First-principles data

| compound | symmetry | case | functional | theoretical band gap [eV] | lab value |
|---|---|---|---|---|---|
| Zr2RhGe | P21/m | - | HSEsol | 0.00 | - |
| trigonal BaO₈PdV₂ | P3̄ | - | HSE | 3.34 | - |
| rhombohedral HgPSb | R3m | same cell size and shape as HgAsP | GGA-PBEsol | 0.00 | - |
| monoclinic Ge₂HfO₈Zr | Cm | under an applied pressure of 5 GPa | r²SCAN | 4.55 | - |
| Cs2GeCl6 | Fm-3m | - | DFT-LDA | 2.08 | - |
| Co2Ni2AsP | Imma | - | r2SCAN+rVV10 | 0.00 | - |
| ilmenite-type calcium stannate | - | -1% [112̄0] uniaxial strain | CAM-B3LYP | 8.00 | unstrained CaSnO3 (R-3): band gap 4.4 eV (powder, optical absorption) |
| tetragonal silver aluminum selenide | P4₂/m | - | GGA-PBEsol | 2.29 | AgAlSe2 (I-42d): band gap 2.55 eV |
| cubic Co₃NPt | Pm3̄m | - | GGA-PBEsol | 0.00 | - |
| orthorhombic dicalcium silicate | Fddd | - | MS0 | 4.92 | - |
| monoclinic MgSSe₂TeZn₃ | Pm | - | DD-r2SCANH | 2.57 | - |
| monoclinic Br₂Cs₅F₂H | C2/m | - | r2SCAN-L | 3.53 | - |
| Zr4GaN3 | Pm-3m | - | HSE | 0.00 | - |
| Lu3Ag2Al | P-3m1 | on the lattice of Y3Ag2Al | HSE | 0.00 | - |
| orthorhombic HfIr | Pmma | - | AM05 | 0.00 | - |
| orthorhombic Au₂TaTi₃ | Amm2 | - | HSE | 0.00 | - |
| monoclinic ordered In₀.₂₅Al₀.₇₅N | Pm | +1% (010) biaxial strain | DD-RSH-CAM | 3.68 | - |
| α-lithium oxide | - | - | r2SCAN+D3(BJ) | 5.77 | optical gap 6.6 eV (optical absorption) |
| monoclinic ordered AgTe₀.₅S₁.₅ | Cc | - | HSE | 1.72 | - |
| trigonal Ga₃NPSb | P3m1 | shear strain of +0.75% between the [0001] and [112̄0] directions | GGA-PBEsol | 0.00 | - |
| rhombohedral OTi₃ | R3̄c | - | r2SCAN+SOC | 0.00 | - |
| Pd3Sn | Pmmn | on the lattice of Cu3Sn | optB88-vdW | 0.00 | - |
| wurtzite AlP | P63mc | at 1 GPa | GGA-PBEsol | 1.81 | AlP (F-43m) at ambient pressure: band gap 2.45 eV (300 K, indirect) |
| tetragonal AlHO₃Sr₂ | I4mm | - | DFT-LDA | 3.66 | - |